First-principles data

## Gd3Ni4Si4 (Immm)
PBE+U results
lattice constant a: 4.077 Å
lattice constant b: 6.598 Å
lattice constant c: 13.44 Å

## Pt2NCl (P42), +0.5% biaxial strain in the (001) plane
PBE results
lattice constant a: 7.549 Å
lattice constant c: 5.935 Å
density: 8.634 g/cm³
mean distance to the nearest neighbour: 2.014 Å
shortest distance from Cl to its first shell of neighbours: 2.330 Å
longest distance from Cl to its first shell of neighbours: 2.487 Å

## tetragonal ZrTiN<sub>2</sub> (#123)
PBEsol results
lattice constant a: 3.118 Å
lattice constant c: 4.398 Å
density: 6.489 g/cm³
mean distance to the nearest neighbour: 2.199 Å

## monoclinic Pb<sub>3</sub>ZrTi<sub>2</sub>O<sub>9</sub> (#6), biaxial ε<sub>∥</sub> = +1%, (010) plane
PBEsol results
lattice constant a: 5.846 Å
lattice constant b: 3.936 Å
lattice constant c: 9.025 Å
density: 7.903 g/cm³
mean distance to the nearest neighbour: 2.020 Å
shortest distance from Ti to its first shell of neighbours: 1.746 Å

## tetragonal LiScFe<sub>2</sub>O<sub>4</sub> (#123)
PBE results
lattice constant a: 3.759 Å
lattice constant c: 5.793 Å
density: 4.615 g/cm³
mean distance to the nearest neighbour: 2.004 Å
shortest distance from Fe to its first shell of neighbours: 1.881 Å
longest distance from Fe to its first shell of neighbours: 1.881 Å

## Co2Ni3Si10 (C2/m), +1% biaxial strain in the (001) plane
PBE results
lattice constant a: 12.76 Å
lattice constant b: 3.846 Å
lattice constant c: 9.332 Å
density: 4.828 g/cm³
mean distance to the nearest neighbour: 2.323 Å
shortest distance from Ni to its first shell of neighbours: 2.335 Å

## CdCoO2 (Pmmm), at 4.5 GPa
PBE results
lattice constant a: 3.186 Å
lattice constant b: 3.233 Å
lattice constant c: 4.498 Å
density: 7.288 g/cm³
mean distance to the nearest neighbour: 2.249 Å
shortest distance from O to its first shell of neighbours: 2.249 Å

## tetragonal Hf<sub>3</sub>VO<sub>8</sub> (#115), under an applied pressure of 6 GPa
r²SCAN results
lattice constant a: 3.485 Å
lattice constant c: 10.12 Å
density: 9.655 g/cm³
mean distance to the nearest neighbour: 2.011 Å
mean distance from the V site to its 4 nearest neighbours: 1.970 Å

## monoclinic FeCoB<sub>2</sub> (#11)
PBEsol results
lattice constant a: 3.930 Å
lattice constant b: 3.005 Å
lattice constant c: 5.207 Å
density: 7.369 g/cm³
mean distance to the nearest neighbour: 1.952 Å
β of the conventional cell: 90.70 °

## Ruddlesden-Popper Ba<sub>3</sub>Zr<sub>2</sub>S<sub>7</sub> (#139)
r²SCAN results
lattice constant a: 5.013 Å
lattice constant c: 25.73 Å
density: 4.205 g/cm³
mean distance to the nearest neighbour: 2.701 Å
experimental value: a = 4.998, c = 25.502 Å (295 K)

## tetragonal In<sub>3</sub>GaAl<sub>2</sub>Sb<sub>6</sub> (#115), biaxial ε<sub>∥</sub> = +2%, (001) plane
PBEsol results
lattice constant a: 4.578 Å
lattice constant c: 18.47 Å
density: 5.141 g/cm³
mean distance to the nearest neighbour: 2.730 Å
shortest distance from Sb to its first shell of neighbours: 2.699 Å
longest distance from Sb to its first shell of neighbours: 2.820 Å

## tetragonal SrMnSbF (#129), ε_[001] = +1.5%, uniaxial
PBEsol results
lattice constant a: 4.189 Å
lattice constant c: 9.508 Å
density: 5.641 g/cm³
mean distance to the nearest neighbour: 2.574 Å
shortest distance from Mn to its first shell of neighbours: 2.657 Å
longest distance from Mn to its first shell of neighbours: 2.962 Å

## LaNi2Ge2 (I4/mmm)
PBEsol results
lattice constant a: 4.158 Å
lattice constant c: 9.764 Å
density: 7.899 g/cm³
mean distance to the nearest neighbour: 2.532 Å
experimental value: a = 4.186, c = 9.904 Å (ThCr2Si2-type body-centred tetragonal, 300 K, powder XRD)

## tetragonal Co<sub>2</sub>Cu (#140), under an applied pressure of 3 GPa
PBE results
lattice constant a: 5.566 Å
lattice constant c: 4.530 Å
density: 8.586 g/cm³
mean distance to the nearest neighbour: 2.240 Å
shortest distance from Co to its first shell of neighbours: 2.228 Å
longest distance from Co to its first shell of neighbours: 2.426 Å

## GdYGe2 (Amm2)
PBEsol results
lattice constant a: 3.920 Å
lattice constant b: 4.274 Å
lattice constant c: 10.66 Å
density: 7.277 g/cm³
mean distance to the nearest neighbour: 2.803 Å
shortest distance from Gd to its first shell of neighbours: 2.954 Å

## PbAs2S4 (Pnma)
PBE results
lattice constant a: 9.491 Å
lattice constant b: 3.757 Å
lattice constant c: 18.57 Å
density: 4.867 g/cm³
mean distance to the nearest neighbour: 2.421 Å
shortest distance from As to its first shell of neighbours: 2.277 Å
experimental value: a = 7.89, b = 4.19, c = 19.62 Å (diffraction, on the paper's own axes); PbAs2S4 (sartorite, P21/c): density 5.1 g/cm³ (directly measured, natural mineral)